DFT results

Q: What does GGA-PBE give for B2 nickel monoaluminide (No. 221) (+3.6% axial strain in the [001] direction) (remark: without LO-TO splitting)?
A: The highest-frequency Γ mode without LO–TO splitting is 289 cm^-1.

Q: What does GGA-PBEsol give for perovskite-type LaRh3B (remark: without LO-TO splitting)?
A: The highest-frequency Γ mode without LO–TO splitting is 487 cm^-1.

Task: estimate the GGA-PBE result for a freestanding sheet of CoNiBr4.
Answer: ionization potential (IP) 6.06 eV

Task: estimate the WC result for CaGa2 (No. 74).
Answer: D(E) averaged from about 0.2 eV below to about 0.2 eV above EF 0.315 states/eV per atom

Task: estimate the optB88-vdW result for ZrPbTe4 (No. 36) (remark: doubtful: it includes the strain energy of another functional's geometry).
Answer: formation energy -0.49 eV per atom

Q: What does DFT-LDA give for orthorhombic germanium monosulfide (-2% axial strain in the [001] direction)?
A: The average volume per atom is 18.7 Å³/atom.
Measurements on unstrained GeS (Pnma) find a volume of 20.54 Å³/atom (diffraction).

Task: estimate the PBEsol0 result for Sr2TiPbO6 (P4/mmm).
Answer: calculated Eg (direct) 3.091 eV

Task: estimate the r2SCAN meta-GGA result for WMoO6 (No. 225) ((001) plane strained biaxially by +2.4%).
Answer: ρ 5.438 g/cm³, mean nearest-neighbour distance 1.898 Å, min. Mo–1NN distance 1.853 Å, d_max from Mo to its first coordination shell 1.966 Å and strain along the (001) plane normal -0.324 %

Q: What does PBE+U give for LiCr2Ga3O8 (No. 160)?
A: The formation energy is -2.21 eV per atom.

Q: What does PBE+D3(BJ) give for VSn3S6Se2 (No. 10) ((001) plane strained biaxially by -1.6%)?
A: The d_max from V to its first coordination shell is 2.495 Å and the strain along the (001) plane normal is 1.822 %.

Task: estimate the MACE-MPA-0 (machine-learned potential) result for CoNiIn2 (P4/mmm).
Answer: formation energy 0.01 eV per atom

Task: estimate the r2SCAN+D3(BJ) result for In3Ga3S2Se4 (No. 8).
Answer: average volume per atom 26.1 Å³/atom